Computed values

FeCoB₂(100) in I4̄m2, 4.4 Å film
functional: r2SCAN
theoretical band gap: 0.00 eV

SnSi₅C₆ in Cm
functional: PBEsol
theoretical band gap: 0.82 eV

fluorite-type LuH2 in Fm-3m
functional: r2SCAN+D3(BJ)
theoretical band gap: 0.00 eV
experimental value: band gap = 0 eV (cubic fluorite, metallic, no gap)

Sb₂STe₂(010) in C2/m, 6.2 Å film
functional: revPBE+D3(BJ)
theoretical band gap: 0.23 eV

Pb₃S₂Se(101̄0) in P3̄m1, 3.7 Å film
functional: HSE03
theoretical band gap: 1.16 eV

cubic boron nitride
functional: HSE06@PBE
theoretical band gap: 5.85 eV
experimental value: band gap = 6.4 eV (zincblende, 300 K, indirect)

orthorhombic zinc monoarsenide
functional: r2SCAN
theoretical band gap: 0.69 eV
experimental value: band gap = 0.9 eV (diffuse reflectance)

MgSn2PbO4 in I4mm
functional: HSE06@PBE
theoretical band gap: 2.48 eV

ZrSiC₂ in P3m1
functional: PBE0@PBE
theoretical band gap: 1.98 eV

MgGeP2 in I-42d
functional: HSE06@PBE
theoretical band gap: 2.15 eV
experimental value: MgGeP2 (sphalerite, F-43m): band gap = 2.0 eV

Al₂B₂P₃N in Imm2
functional: PBE+D3(BJ)
theoretical band gap: 0.00 eV

orthorhombic magnesium germanium nitride(100), 8.3 Å film
functional: HSE06@PBE
theoretical band gap: 2.45 eV
experimental value: MgGeN2 (Pna21): band gap = 4.28 eV (film, optical transmittance)

Pd₃Pt₃Ga₂ in Fmmm
functional: revTPSS
theoretical band gap: 0.00 eV

hcp technetium(0001), 4.4 Å film
functional: PW91
theoretical band gap: 0.00 eV
experimental value: bulk Tc (P63/mmc): band gap = 0 eV (a metal, no gap)

α-sodium cobalt oxide(112̄0), 7.2 Å film
functional: HSE06
theoretical band gap: 2.29 eV

SrBiS₂F in P4/nmm
functional: vdW-DF
theoretical band gap: 0.84 eV
experimental value: band gap = 1.07 eV (tetragonal layered, powder, optical absorption)

ordered Ta₀.₅Nb₀.₅N(100) in Imm2, 7.2 Å film
functional: HSE06
theoretical band gap: 0.00 eV

BaSnPCl in R3m, 2D slab, 1 layer
functional: rev-vdW-DF2
theoretical band gap: 1.18 eV

AlBN₂ in P3m1
functional: HSE06@PBE
theoretical band gap: 5.55 eV

Ga₂NAs(110) in C2/m, 6.8 Å film
functional: PBEsol
theoretical band gap: 0.00 eV

Si₂CGe(100) in Pmn2₁, 10.0 Å film
functional: PBE
theoretical band gap: 0.37 eV

SnSb₂Te₄ in R3̄m, 2D slab, 1 layer
functional: LDA
theoretical band gap: 0.63 eV

Bi₂Te₃ (bismuth(III) telluride) in R3̄m, 2D slab, 2 layers
functional: HSE06+D3(BJ)
theoretical band gap: 0.88 eV
experimental value: Bi2Te3 (rhombohedral tetradymite, R-3m): band gap = 0.14 eV (film, 10 layers, 300 K, ARPES)

InGa₂P₃(010) in Imm2, 17.7 Å film
functional: HSE06@PBE
theoretical band gap: 1.49 eV

CoCu(101̄0) in P6₃/mmc, 6.5 Å film
functional: PBE
theoretical band gap: 0.00 eV

HAlO₂ in Cmc2₁
functional: HSE06@PBE
theoretical band gap: 7.25 eV

3R-molybdenum(IV) sulfide
functional: LDA
theoretical band gap: 0.70 eV

ordered AlTe₀.₅Se₀.₅ in R3m, 2D slab, 4 layers
functional: LDA+SOC
theoretical band gap: 0.71 eV

Mo₂WSn₆ in C222
functional: HSE06@PBE
theoretical band gap: 0.56 eV

NaSrP in P6̄2m
functional: PBE0@PBE
theoretical band gap: 2.62 eV

KMgNiO₆I(112̄0) in P312, 10.4 Å film
functional: HSE06
theoretical band gap: 1.91 eV

Tl₃Cl₂I in P6̄m2
functional: PBEsol
theoretical band gap: 1.97 eV